First-principles data

Rb2TiBr4I2 (010) in C2/m, film thickness 11.2 Å
functional: HSE06
calculated energy band gap: 2.42 eV

Ni2AuCu8, thin film exposing the (001) face, ≈11-Å-thick layer with the outermost Cu substituted by Ag, indices in the ordered crystal's lattice basis
functional: HSE03
calculated energy band gap: 0.00 eV

LaScTiIr2 (100) in I-4m2, film thickness 8.5 Å
functional: HSE06
calculated energy band gap: 0.00 eV

CaAu4Cd2 in I4/mmm
functional: r²SCAN+SOC
calculated energy band gap: 0.00 eV

EuCd2Sb2 (0001) in P-3m1, film thickness 14.9 Å
functional: PBEsol
calculated energy band gap: 0.00 eV
measured: bulk EuCd2Sb2 (P-3m1): band gap = 0.52 eV (4 K, infrared transmission edge)

LiYI4 in P2/m
functional: TASK
calculated energy band gap: 3.46 eV

TiCoNiCu in P4mm, (110) surface, 8.4 Å film
functional: mBEEF
calculated energy band gap: 0.00 eV

Sn2SSe3 in R-3m
functional: HSE06+D3
calculated energy band gap: 1.22 eV